First-principles data

According to r²SCAN+rVV10, SrSiN2 (P2_1/c) has an enthalpy of formation of -1.46 eV/atom.

According to DFT-LDA, SrRh6As4 (P-6m2) (compare: mixture) has a V0 (LDA) of 15.20 Å^3/atom and an energy of formation ΔEf (DFT-LDA) of -0.667 eV/atom. Measurements on it find a volume of 15.66 Å³/atom (diffraction).